Calculated properties

r²SCAN predicts that the (001) surface of titanium nitride (Ti$_5$N$_4$) (I4/m) has a surface energy of 1.57 J/m². r²SCAN gives scandium tungsten oxide (Sc$_2$WO$_6$) (P2/c) a bulk modulus of 187 GPa. r2SCAN+U+rVV10 gives ordered W$_{0.5}$Mo$_{0.5}$O$_3$ (Pmn2$_1$) a computed least direct gap of 2.71 eV. r²SCAN gives Ba3ThB24 (Im-3m) a bulk modulus of 166 GPa. RPA, on RPBE's structures predicts that the (100) surface of Pd3Bi (Pmma) (sites: 1) has an adsorption energy of O in the RPA of 1.57 eV, an adsorption energy of OH in the RPA of 0.58 eV and an adsorption energy of O less that of OH in the RPA of 0.99 eV. r2SCAN+rVV10 gives Zn$_6$Ru$_9$GeSb$_8$ (Fm$\bar{3}$m) a formation energy of -0.25 eV per atom. r2SCAN+rVV10 predicts that stannite SnCdCu$_2$S$_4$ has a formation energy of -0.53 eV per atom. r²SCAN predicts that NiAs-type MgTe (P63/mmc) has a volume of 26.2 Å³ per atom. As measured, MgTe (P63mc) has a volume of 33.00 Å³/atom (diffraction). r²SCAN gives the (130) surface of PdTeO$_4$ (Cmmm) (remark: perhaps lowered by a distortion) a surface energy of 0.52 J/m². r²SCAN gives ordered Ni$_4$Ga$_{0.5}$Al$_{0.5}$ (R$\bar{3}$m) a bulk modulus of 204 GPa. r²SCAN gives the (110) surface of B2 AlNi (spin polarisation off) a work function of 4.84 eV. Measurements on it find a work function of 4.81 eV (CsCl structure (B2), (110) face, photoemission low-energy cutoff). RPBE predicts that the (10-10) surface of δ-AuSn (P63/mmc) (remark: relaxed again to a volume 9% larger than its try's) has an adsorption energy of O by RPBE of 0.91 eV, an adsorption energy of OOH by RPBE of 3.44 eV and an adsorption energy of O less that of OOH by RPBE of -2.53 eV. r²SCAN gives Cu$_{24}$Ge$_7$Se (Imm2) a bulk modulus of 138 GPa. r²SCAN predicts that nickel manganese molybdenum nitride (NiMn$_3$Mo$_2$N$_6$) (R$\bar{3}$m) has a shear modulus of 121 GPa and a Young's modulus of 310 GPa. r²SCAN gives the (100) surface of WIr8Tl (Cmmm) a surface energy of 2.68 J/m². r2SCANh predicts that indium gallium bismuth phosphide (In$_8$Ga$_{24}$BiP$_{31}$) (R3m) has a formation energy of -0.46 eV per atom. r²SCAN gives the (20$\bar{2}$1) surface of scandium molybdenum nitride (ScMoN$_2$) (P6$_3$/mmc) a surface energy of 1.24 J/m². r2SCAN+U predicts that molybdenum oxide (Mo$_2$O$_3$) (Pbcn) has a formation energy of -1.91 eV per atom. r²SCAN predicts that strontium copper protactinium oxide (Sr$_2$CuPaO$_6$) (P2$_1$/c) has a mass that the first step gives off as O2 of 1.4 %. r²SCAN predicts that NaCuI2 (P3m1) has an electronic permittivity by r2SCAN of 4.29. r²SCAN predicts that hafnium tungsten oxide (HfW$_2$O$_8$) (C2/c) has a volume of 13.1 Å³ per atom. r2SCAN+U gives silver nickel oxide (Ag$_2$Ni$_3$O$_6$) (C2/m) a volume of 11.8 Å³ per atom. HSE06+D3 predicts that Mn$_{16}$O$_{48}$BrCl$_{15}$ (Pm) has a density of 2.64 g/cm³. r²SCAN predicts that the (001) surface of Pt$_3$Ag$_2$Au$_4$ intermetallic (Cm) (slab: large) has an adsorption energy of O by r2SCAN of 1.41 eV, an adsorption energy of OH by r2SCAN of 0.60 eV and an adsorption energy of O less that of OH by r2SCAN of 0.82 eV.